According to PBE, Sm3Fe2Ge7 in Cmmm has an average volume per atom of 19.2 Å3/atom.
At the SevenNet-0 (machine-learned potential) level, carborundum in Pmm2 (+3% (100) biaxial strain) (remark: doubtful: it relaxed to a cell whose proportions differ from the given one's by over 8%) shows an average volume per atom of 11.0 Å3/atom. In experiments on unstrained SiC (R3m), the volume is 10.33 Å³/atom (diffraction).
According to Stillinger-Weber (force field), ordered HgSe0.75S0.25 in P-43m (-2.4% (001) biaxial strain) has an average volume per atom of 26.8 Å3/atom.
At the PET-MAD-S 1.6+D3(BJ) (machine-learned potential) level, SnSSe in P3m1 (uniaxial strain ε = +2.4% along [1-100]) shows an average volume per atom of 24.7 Å3/atom.